formula	symmetry	system	theory	remark	result	expt.
Na2MnZrSe4	P2/m	neutral vacancy on the sodium sublattice (V_Na) (site 1 of 2), 32-atom cell	DFT-r2SCAN	not the ground state	net spin moment of the cell 19 μB; largest spin moment on one atom 4.431 μB	-
Ru2CuAl3	-	(010) film, about 12 Å thick ({110} on the underlying cubic axes), with Ir for the outermost Ru	BLYP	-	work function 4.20 eV	-
LaHf2Pd9	P4/mmm	V substituting for Hf, 1 in 4	DFT-r2SCAN	doubtful	density of states within about 0.4 eV of the Fermi level 0.271 states/eV per atom; spin polarisation near the Fermi level 35.57 %; net spin moment of the cell 1.785 μB; largest spin moment on one atom 2.042 μB	-
(11-20)-oriented CaLa2ZrO6 surface	R-3	8.9 Å film	DFT-r2SCAN	-	surface energy 1.04 J/m2	-
Pd8AuZn2	C2/m	-	DFT-r2SCAN	-	energy of formation -0.29 eV/atom	-
K2PtI6	P4/mnc	Te substituting for I (5-fold site), 1 in 24	DFT-HSE06	doubtful	calculated widest gap near the Fermi level 0.893 eV; calculated gap between filled and empty levels 0.893 eV	undoped K2PtI6 (P4/mnc): band gap 1.36 eV (powder)
Y2RhGa3	-	film, in (10-10) orientation,, about 14 Å thick (on the ordered crystal's own axes), with Pb for the outermost Ga	DFT-PBEsol	-	density of states within about 0.2 eV of the Fermi level 0.521 states/eV per atom	-
Ta19VMo12	I4mm	-	optB88-vdW	-	density of states within about 0.4 eV of the Fermi level 0.890 states/eV per atom	-
ZrMo2Se4Te2	-	neutral Te vacancy (next to 1 Mo and 2 Zr) in a sheet, 27-atom cell, from the pure elements	DFT (LDA)	doubtful: it includes the strain energy of another functional's geometry	defect formation energy 1.68 eV	-
W3Mo4	I4/mmm	-	SCAN+rVV10	-	density of states within about 0.4 eV of the Fermi level 0.520 states/eV per atom	-
CuSn4	P4/nbm	-	HSEsol+SOC	-	calculated band gap 0.00 eV	-
Rb2ScSbTe4	P2/m	-	DFT (LDA)	-	volume 33.7 Å³/atom	-
VRu2Ga	P42/mmc	-	MS2	doubtful: it includes the strain energy of another functional's geometry	energy of formation -0.53 eV/atom	-
(001)-oriented AgGaOS surface	P21/c	5.8 Å film	HISS	-	calculated smallest direct gap 3.706 eV	-
Cu3Au-type VPt3	-	-	DFT-r2SCAN	-	net moment 0.33 μB/atom	saturation moment per atom 0.0253 μB (Cu3Au type, atomically ordered)
Au9AgIn2	P4/mmm	nickel-on-gold substitution (Ni_Au) (site 2 of 4), 1 in 18	DFT-r2SCAN	-	density of states within about 0.4 eV of the Fermi level 0.326 states/eV per atom	-
CsCu4S3	P4/mmm	-	HSE12s	-	density of states within about 0.4 eV of the Fermi level 0.370 states/eV per atom	-
(101)-oriented MoCr8 surface	I4/mmm	10.8 Å film	v2-sregTM	-	density of states within about 0.2 eV of the Fermi level 0.935 states/eV per atom	-
ZrSnPtSe3Te3	Cm	-	PET-OMAD-S (machine-learned potential)	doubtful: it includes the strain energy of another functional's geometry	energy of mixing from ZrPt2Se3Te3 and ZrSn2Se3Te3 in the P3m1 structure 1.728 meV/atom	-
(101)-oriented ZrV2Ga4 surface	I4/mmm	8.0 Å film	r2SCAN+D3(BJ)-ATM	-	surface energy 1.86 J/m2	-
La2PdZn	P21/m	-	BLYP	-	density of states within about 0.2 eV of the Fermi level 0.967 states/eV per atom	-
(101)-oriented RhCo4Al5 surface	P4/mmm	11.2 Å film	DFT-r2SCAN	-	net moment 0.25 μB/atom	-
Pd4Pt4In	I4/mmm	-	SevenNet-0 (machine-learned potential)	-	bulk modulus 187 GPa	-
CoC4N2H8O4	C2/m	-	rVV10	-	volume 8.7 Å³/atom	volume 8.70 Å³/atom (120 K, diffraction)
Cd3SnS4	P4/mmm	neutral vacancy on the sulfur sublattice (V_S) (next to 5 Cd and 1 Sn), 32-atom cell	DFT-r2SCAN	-	density of states within about 0.4 eV of the Fermi level 0.129 states/eV per atom	-
ordered Sn0.5Ge0.5Pb3Se4	Cm	-	PBE0-1/3	-	calculated band gap 1.37 eV	-
RbCa2Cl5	Immm	neutral copper at an interstitial site (Cu_i), 32-atom cell	EV93	-	net spin moment of the cell 0.974 μB; largest spin moment on one atom 0.101 μB	-
Hf2SnS5Se	P3m1	phosphorus-on-selenium substitution (P_Se), 1 in 4	rev-vdW-DF2	-	substitution energy 2.08 eV	-
MgZn2SnSe4	I-42m	-	DFT-HSE06	-	mean electron mass 0.37 m_e	-
W6IrCo	Pm-3	neutral vacancy on the cobalt sublattice (V_Co), 32-atom cell, from the pure elements	DFT-r2SCAN	-	defect formation energy 3.02 eV	-
(110)-oriented Pd4AuZn5 surface	P4/mmm	6.1 Å film	DFT-HSE06	-	calculated band gap 0.00 eV	-
Sr2CaPt7Si2	C2/m	neutral vacancy on the strontium sublattice (V_Sr), 36-atom cell	HSEsol	-	density of states within about 0.4 eV of the Fermi level 0.271 states/eV per atom	-